Calculations on corundum-type In2O3 (R-3c) with HSE06@PBE yield a calculated band gap of 2.5 eV. In experiments on it, the optical gap is 3.08 eV (rhombohedral (corundum-type), from the matched diffraction card and hexagonal indexing, powder, UV-visible absorption).
With HSE06@PBE, we obtain for a 2D sheet of monoclinic BiSbSeTe2 (P2_1/m) (1 layer) a calculated band gap of 1.3 eV.